## BiCuGe<sub>2</sub>O<sub>6</sub> in C2/c, no. 15
DFT (r2SCAN) results
volume per atom: 13.8 Å³ per atom

## RbLiFe2Cl6 in P1
r2SCAN+U+rVV10 results
volume per atom: 25.6 Å³ per atom

## Pb<sub>2</sub>MnO<sub>2</sub>Cl<sub>2</sub> in C2/m, no. 12
r2SCAN+U+rVV10 results
volume per atom: 20.4 Å³ per atom

## La<sub>3</sub>SbAs in Pnma, no. 62
r2SCAN+rVV10 results
volume per atom: 31.8 Å³ per atom

## YTa<sub>2</sub>Ga<sub>2</sub> in I4/mmm, no. 139
DFT (r2SCAN) results
volume per atom: 19.6 Å³ per atom

## Sn<sub>3</sub>TeS<sub>8</sub> in R-3m, no. 166
r2SCAN+rVV10 results
volume per atom: 23.7 Å³ per atom

## Rb<sub>2</sub>Re<sub>3</sub>S<sub>6</sub> in C2/c, no. 15
DFT (r2SCAN) results
volume per atom: 23.0 Å³ per atom

## NdZn2 in Imma
DFT (r2SCAN) results
volume per atom: 21.1 Å³ per atom
experiment: volume = 21.44 Å³/atom (diffraction)

## Pb<sub>2</sub>CuNpS<sub>5</sub> in Cmc2<sub>1</sub>, no. 36
DFT (r2SCAN) results
volume per atom: 23.6 Å³ per atom

## Li2MgHfO4 in I-4m2
DFT (r2SCAN) results
volume per atom: 9.8 Å³ per atom

## TaVGe in P-62m
DFT (r2SCAN) results
volume per atom: 15.4 Å³ per atom

## KFePt<sub>3</sub>O<sub>8</sub> in Cm, no. 8
DFT (r2SCAN) results
volume per atom: 12.1 Å³ per atom

## Sr<sub>2</sub>BiO<sub>4</sub> in Pbam, no. 55
DFT (r2SCAN) results
volume per atom: 16.2 Å³ per atom

## Rb<sub>7</sub>Au<sub>5</sub>H<sub>2</sub> in Immm, no. 71
DFT (r2SCAN) results
volume per atom: 32.9 Å³ per atom

## Sr<sub>2</sub>Pd<sub>6</sub>ZnSi in C2/m, no. 12
DFT (r2SCAN) results
volume per atom: 20.3 Å³ per atom

## LaAgSeS in R-3m
r2SCAN+rVV10 results
volume per atom: 25.2 Å³ per atom

## WMo<sub>2</sub>Te<sub>4</sub>Se<sub>2</sub> in P3m1, no. 156
r2SCAN+rVV10 results
volume per atom: 24.7 Å³ per atom

## Ba2NiPtN in P4/mmm
DFT (r2SCAN) results
volume per atom: 22.7 Å³ per atom

## Cu<sub>2</sub>InGeTe<sub>4</sub> in I-42m, no. 121
r2SCAN+rVV10 results
volume per atom: 29.3 Å³ per atom

## Y<sub>2</sub>Rh<sub>2</sub>Au in P4/mbm, no. 127
DFT (r2SCAN) results
volume per atom: 20.1 Å³ per atom

## Ca<sub>4</sub>Mg in C2/m, no. 12
DFT (r2SCAN) results
volume per atom: 38.7 Å³ per atom

## TlMgBr2Cl in P4/mmm
r2SCAN+rVV10 results
volume per atom: 27.2 Å³ per atom

## Sc<sub>2</sub>Pt<sub>5</sub>Zn in Pbam, no. 55
DFT (r2SCAN) results
volume per atom: 15.6 Å³ per atom

## RbNa2VCl6 in R3
r2SCAN+U+rVV10 results
volume per atom: 26.1 Å³ per atom